[PBEsol] Li2O (space group #225): mean atomic volume = 8.0 Å^3/atom; vs experiment: volume = 8.26 Å³/atom (diffraction)
[r2SCAN] MoNiAs2 (space group #194): mean atomic volume = 15.2 Å^3/atom
[r2SCAN] YIrGa (space group P-62m): mean atomic volume = 19.0 Å^3/atom
[r2SCAN] CuS (space group #166): mean atomic volume = 17.4 Å^3/atom; vs experiment: CuS (P63/mmc): volume = 16.82 Å³/atom (55 K, diffraction)
[r2SCAN] TiReO4 (space group C2/m): mean atomic volume = 10.6 Å^3/atom
[PBE] ZnBeF4 (space group P3121): mean atomic volume = 14.9 Å^3/atom
[r2SCAN] KPF6 (space group #36): mean atomic volume = 14.6 Å^3/atom; vs experiment: KPF6 (Pa-3): volume = 14.32 Å³/atom (diffraction)
[r2SCAN] Zr2Si (space group #139): mean atomic volume = 19.5 Å^3/atom; vs experiment: Zr2Si (I4/mcm): volume = 19.29 Å³/atom (diffraction)
[PBE] RbCr2BrCl4 (space group #123): mean atomic volume = 36.8 Å^3/atom
[r2SCAN+rVV10] Ba2AuBi (space group #225): mean atomic volume = 35.5 Å^3/atom
[r2SCAN+rVV10] LiRaI3 (space group Pm-3m): mean atomic volume = 35.9 Å^3/atom
[r2SCAN] TaReCo2B2 (space group #31), no spin: mean atomic volume = 10.2 Å^3/atom